DFT results

A sheet of PbZnSeTe (P3m1) (2 layers) was studied in SOGGA, where its CBM effective mass equals 0.09 m₀. Within DFT (r2SCAN), Al2Ga4N3As2P (R3, no. 146) is found to have a calculated energy gap of 0.00 eV. The (10-11) surface of Pt3Ag2 (P-3m1) (9.4 Å film) was studied in EAM (force field), where its surface energy equals 1.83 J/m^2. HfScN2 (P4/mmm, no. 123) was studied in DFT (r2SCAN), where its mean atomic volume equals 11.4 Å^3/atom. Within optPBE-vdW, a (010)-oriented Ga3InPAs3 surface (P1, no. 1) (8.1 Å thick) is found to have a calculated minimum direct band gap of 1.182 eV. The point defect Pb_{Te}^× (site 2 of 4) in Sn3Pb3Se2Te4 (Cm, no. 8) (36-atom supercell, elemental reference states) was studied in r²SCAN+rVV10 (remark: doubtful), where its formation energy equals 1.78 eV. Within hybrid DFT (HSE06), a (11-20)-oriented Sn2Pd4YMg surface (R-3m, no. 166) (4.6 Å thick) is found to have a WF of 3.52 eV. Na2PuCl6 (C2/m) was studied in PBEsol+SOC, where its net magnetization equals 0.41 μB per atom. Within DFT-PBEsol, the point defect V_{Zn}^× (site 1 of 2) in Al12GaZn3 (P4/mmm, no. 123) (supercell of 32 atoms) is found to have a density of states within about 0.4 eV of the Fermi energy of 0.400 states/eV per atom. Within DFT (r2SCAN), Al2Pd5 (C2/c, no. 15) is found to have a density of states within about 0.4 eV of the Fermi energy of 0.369 states/eV per atom. Within DFT-PBEsol, Hg2BeTe3 (P3m1, no. 156) is found to have an isotropic shear modulus μ (Hill approximation) of 16.74 GPa, an isotropic Young's modulus in the Voigt–Reuss–Hill (VRH) scheme of 44.74 GPa, an elastic modulus C11 of 64.86 GPa, an elastic modulus C12 of 31.37 GPa and an elastic modulus C13 of 32.74 GPa. The point defect Pd_{Zn}^× (4-fold site) in Ga4Zn3PdBa2 (P-4m2, no. 115) (supercell of 30 atoms) was studied in r²SCAN+SOC, where its density of states within about 0.4 eV of the Fermi energy equals 0.447 states/eV per atom. The (010) surface of Sn3GeSi2 (Cm) (6.4 Å film, hydrogen-capped) was studied in HISS, where its calculated energy gap equals 2.16 eV. Within DFT-PBEsol, a (100)-oriented ordered In0.8Ga0.2As surface (I-4, no. 82) (9.5 Å thick) is found to have a calculated minimum direct band gap of 0.862 eV. Measurements on In0.8Ga0.2As (alloy, zinc blende, F-43m) find a band gap of 0.52 eV (film, 300 K, photoluminescence). Within DFT (r2SCAN), Co3Mo2Nb2 (P3m1, no. 156) is found to have a mass density of 9.571 g/cm^3, a ⟨dNN⟩ of 2.481 Å, an a-axis lattice constant of 4.815 Å, a lattice constant c of 4.792 Å, an avg. distance from Mo to its 14 NNs of 2.822 Å and an avg. distance from Nb to its 14 NNs of 2.832 Å. strontium arsenide (P-3m1, no. 164) was studied in DFT (r2SCAN) (remark: doubtful: it relaxed to a cell whose proportions differ from the given one's by over 8%), where its elastic Debye temperature θD equals 176.0 K.